DFT results

TiHfN(100) slab [#65], 13.9 Å thick by r2SCAN => calculated energy band gap 0.00 eV
ordered Sn0.5Si1.5GeN4 [#6] by mBJ => calculated energy band gap 3.61 eV
ordered Al0.75Ga0.25N [#186] by revPBE+D3(BJ) => calculated energy band gap 3.47 eV [experiment: Al0.75Ga0.25N (alloy, wurtzite, P63mc): band gap = 5.25 eV (film, 300 K, deep-UV photoluminescence)]
ZrSiS [P4/nmm], (100) surface, 16.0 Å film by HSE06 => calculated energy band gap 0.00 eV [experiment: bulk ZrSiS (tetragonal layered, P4/nmm): band gap = 0 eV (metallic, no gap)]
GaCsS2-mC16 [#15] by r²SCAN0 => calculated energy band gap 5.34 eV
Zn2SO [#115] by PBE0@PBE => calculated energy band gap 2.42 eV [experiment: ZnO0.5S0.5 (alloy): band gap = 2.6 eV (films by pulsed laser deposition and ALD)]
YPS, slab model of the (110) surface, roughly 11 Å in thickness, outermost O sites occupied by Se by LAK => calculated energy band gap 4.37 eV
NiPtS2 [#160], isolated sheet, 2L by rev-vdW-DF2 => calculated energy band gap 0.00 eV
ordered Hf0.5Zr0.5O2(001) slab [#14], 8.1 Å thick by PBEsol => calculated energy band gap 3.32 eV
In [P63/mmc], (0001) surface, 19.0 Å film by LDA => calculated energy band gap 0.00 eV [experiment: bulk In (I4/mmm): band gap = 0 eV (a metal, no gap)]
ordered Sn0.5Si0.5O2 [#113] by PBEsol => calculated energy band gap 1.71 eV
ordered CdS0.5Se0.5 [#160] by PBE+D3(BJ) => calculated energy band gap 0.76 eV